Simulation summary

WTaGe2Si2 (P4mm, no. 99)
functional: PET-MAD-S 1.6 (machine-learned potential)
ΔHf: -0.14 eV atom⁻¹

ordered Cd0.5Zn0.5S (P-4m2, no. 115)
functional: GGA-PBE
remark: without LO-TO splitting
highest-frequency Γ mode without LO–TO splitting: 291 cm^-1

strontiofluorite (SrF2), -1.5% biaxial strain in the (001) plane
functional: GGA-PBEsol
total (electronic + ionic) dielectric constant: 6.8
experiment: unstrained SrF2 (fluorite, Fm-3m): static permittivity = 6.4647 (298 K)

ZrVS4 (zirconium vanadium sulfide) (P-3m1, no. 164)
functional: HSE
maximum local spin moment: 1.249 μB

L12 La3In (Pm-3m, no. 221)
functional: MACE-MPA-0 (machine-learned potential)
cell volume per atom: 32.7 Å³/atom
experiment: volume = 32.88 Å³/atom (diffraction)

ceria (CeO2) (Fm-3m, no. 225), +1.5% shear strain between [110] and [001]
functional: GGA-PBEsol
computed Eg: 1.90 eV
experiment: unstrained CeO2 (Fm-3m): band gap = 3.2 eV (approximate value)

CaHfAl5Sb5 (calcium hafnium aluminum antimonide) (Cm, no. 8), -0.5% biaxial strain in the (010) plane
functional: GGA-PBE
computed Eg: 0.00 eV

BaNi8As4 (I4/m)
functional: GGA-PBE
net magnetization: 0.00 μB/atom

CaZn6O7 (calcium zinc oxide) (Imm2, no. 44)
functional: LDA
ΔHf: -2.04 eV atom⁻¹

Ag2AlGaSe4 (silver aluminum gallium selenide) (I-4, no. 82)
functional: GGA-PBEsol
directionally averaged hole effective mass (harmonic mean): 0.221 m_e
Voigt–Reuss–Hill shear modulus: 18.33 GPa
E_Hill: 50.00 GPa
C11: 79.91 GPa
C12: 54.38 GPa

IrCu2 intermetallic (I4/mmm, no. 139), -0.5% biaxial strain in the (110) plane
functional: GGA-PBEsol
mean density of states in a window of roughly ±0.2 eV centred on EF: 0.904 states/eV per atom
average Fermi velocity: 3.722 10⁵ m/s
ΔE vs. the undeformed cell: 0.776 meV/atom

orthorhombic Sb2Se3 (Pnma), +2% biaxial strain in the (100) plane
functional: PBE+D3(BJ)
cell volume per atom: 27.0 Å³/atom
experiment: unstrained Sb2Se3 (Pnma): volume = 27.09 Å³/atom (diffraction)